Calculated properties

* rock-salt YS (Fm-3m), (001) surface, 8.3 Å film: LDA (VWN) calculated electronic band gap 0.0 eV [measured: bulk YS (Fm-3m): band gap = 0 eV (a metal, no gap)]
* (110)-oriented tetragonal Li2GaPTe surface (P4/mmm, tetragonal), 5.0 Å thick layer: PBE calculated electronic band gap 0.0 eV
* (001)-oriented rock-salt cesium bromide surface, 14.4 Å thick layer: LDA calculated electronic band gap 4.4 eV [measured: bulk CsBr (Pm-3m): band gap = 7.3 eV]
* (001)-oriented tetragonal LiCoAs surface (P4/nmm, tetragonal), 12.3 Å thick layer: r2SCAN calculated electronic band gap 0.0 eV
* monoclinic MgCdCl4 (P2/c, monoclinic): LDA calculated electronic band gap 3.7 eV
* Sc2AlGa3As6 (P31m): r²SCANh calculated electronic band gap 1.8 eV
* (11-20)-oriented CuPt-ordered InGaAs2 surface, 4.2 Å thick layer: PBE+D3 calculated electronic band gap 1.5 eV [measured: Ga0.5In0.5As (alloy): band gap = 0.8 eV (polycrystal, 100 K, direct, n = 5e16 to 2.5e18 cm-3, photoconductivity)]
* trigonal CsKPtC2 (P3m1, trigonal): HSE06@PBE calculated electronic band gap 2.0 eV
* NaGeI3 (P21/m): PBE0@PBE calculated electronic band gap 3.2 eV
* 1T-titanium diselenide (P-3m1, trigonal), free-standing 2D crystal, 5-layer stack: optB88-vdW calculated electronic band gap 0.0 eV [measured: TiSe2 (single layer, (1x1) normal phase, P-3m1): band gap = 0.1 eV (monolayer, film, 300 K, ARPES)]
* rhombohedral ZnGeBr6 (R3, rhombohedral), free-standing 2D crystal, 1L nanosheet: optB86b-vdW calculated electronic band gap 1.4 eV
* (010)-oriented orthorhombic MgAgN surface (Pnma, orthorhombic), 5.4 Å thick layer: RPBE calculated electronic band gap 0.0 eV
* (001)-oriented tetragonal Ba2HfO4 surface (I4/mmm, tetragonal), 6.8 Å thick layer: PBE calculated electronic band gap 2.6 eV
* (010)-oriented monoclinic Sc3AlN4 surface (C2/m, monoclinic), 4.6 Å thick layer: PBEsol calculated electronic band gap 0.4 eV
* (100)-oriented monoclinic TeSe surface (C2, monoclinic), 22.3 Å thick layer: PBE calculated electronic band gap 0.3 eV [measured: bulk Se0.5Te0.5 (alloy, P3121): optical gap = 0.75 eV (approximate, nominal composition, optical absorption)]
* (0001)-oriented A-type yttrium oxide surface, 5.8 Å thick layer: WC calculated electronic band gap 3.9 eV [measured: bulk Y2O3 (Ia-3): band gap = 5.6 eV (approximate)]